First-principles data

[r2SCAN] Cs4Au2PSb (Amm2): CBM effective mass = 0.47 m_0
[r2SCAN] Pt4SiGe3 (Pm), (100)-plane biaxial strain: +2%: V/N = 16.4 Å³/atom
[WC] Mg3Zn3S2Se4 (P3m1): hole eff. mass (directional harmonic avg.) = 0.423 m_0
[HSE06] Ir2B3 (P63/mmc): calculated bandgap energy = 0.00 eV
[MS0] BaTl2Se2O8 (R-3m): V/N = 17.4 Å³/atom
[r2SCAN] Ta5Mn4Fe (P4/mmm): bulk modulus = 246 GPa
[SevenNet-0 (machine-learned potential)] InAl4Sb2As3 (I-4m2): G_VRH = 21.55 GPa, Hill Young's modulus E_H = 56.97 GPa, c11 = 83.69 GPa, c12 = 30.76 GPa, c13 = 43.03 GPa, c33 = 79.18 GPa
[SCAN] PtSSe (P3m1), at 6 GPa: mean density of states in a window of roughly ±0.4 eV centred on E_F = 0.223 states/eV per atom
[r2SCAN] gamma''-NbNi3 (I4/mmm), -0.75% biaxial strain in the (001) plane: V/N = 12.0 Å³/atom [lab value: unstrained NbNi3 (I4/mmm): volume = 12.14 Å³/atom (diffraction)]
[HSE06] PtSn (Pm-3m): mean density of states in a window of roughly ±0.2 eV centred on E_F = 0.377 states/eV per atom, average Fermi velocity = 10.00 10⁵ m/s, ΔE (vs. P63/mmc phase) = 394.6 meV/atom
[PBEsol] Cs2MgGe (Cmcm): G_VRH = 5.29 GPa, Hill Young's modulus E_H = 13.90 GPa, Poisson's ratio (Voigt–Reuss–Hill average) = 0.314, polycrystalline longitudinal sound velocity = 2.295 km s⁻¹, polycrystalline transverse sound velocity = 1.196 km s⁻¹, θ_D from elastic constants = 115.8 K
[HSE06] V2CrIr9 (P4/mmm): total magnetic moment per atom = 0.17 μB per atom
[PBEsol] Gd2CuO4 (I4/mmm), -2.4% uniaxial strain parallel to [100]: total magnetic moment per atom = 2.00 μB per atom
[HSE06] SbInPAs (R3m), at 4 GPa: calculated bandgap energy = 0.00 eV
[PBEsol] stannite Cu2HgGeS4, (110)-plane biaxial strain: -2% (remark: doubtful: the gap is so narrow that the bands may be crossed or inverted): calculated minimum direct band gap = 0.030 eV [lab value: unstrained Cu2HgGeS4 (high-temperature orthorhombic, Pmn21): band gap = 1.6 eV]
[HSE06] tetragonal CaTiO3 (I4/mcm), -2.25% uniaxial strain parallel to [001] (remark: doubtful): CBM effective mass = 0.74 m_0
[DD-r2SCANH] InBi3STe5 (Cm): calculated minimum direct band gap = 1.492 eV
[MACE-MPA-0 (machine-learned potential)] VNbTiRu3 (P4mm): bulk modulus = 220 GPa
[PBEsol] PtLi8 (I4/mmm), (001)-plane biaxial strain: -2.4%: V/N = 16.3 Å³/atom
[LDA] RbNaCdTe2 (P2/c) (remark: doubtful: it includes the strain energy of another functional's geometry): energy relative to the ordered I-4m2 structure = -3.592 meV/atom
[r2SCANh] Y2SeH4 (R-3m): calculated minimum direct band gap = 2.337 eV
[PBEsol] Ca2IrZnC (P4/mmm), pressure: 5 GPa: calculated bandgap energy = 0.00 eV
[r2SCAN] Zr4Cr3C2N5 (R3m): V/N = 11.0 Å³/atom
[HSE06+D3] V2Se3SH2 (R3m): ρ_calc = 5.364 g cm⁻³, average nearest-neighbor distance ⟨d_NN⟩ = 2.136 angstrom, length of lattice vector a = 6.351 angstrom, unit-cell parameter c = 19.83 angstrom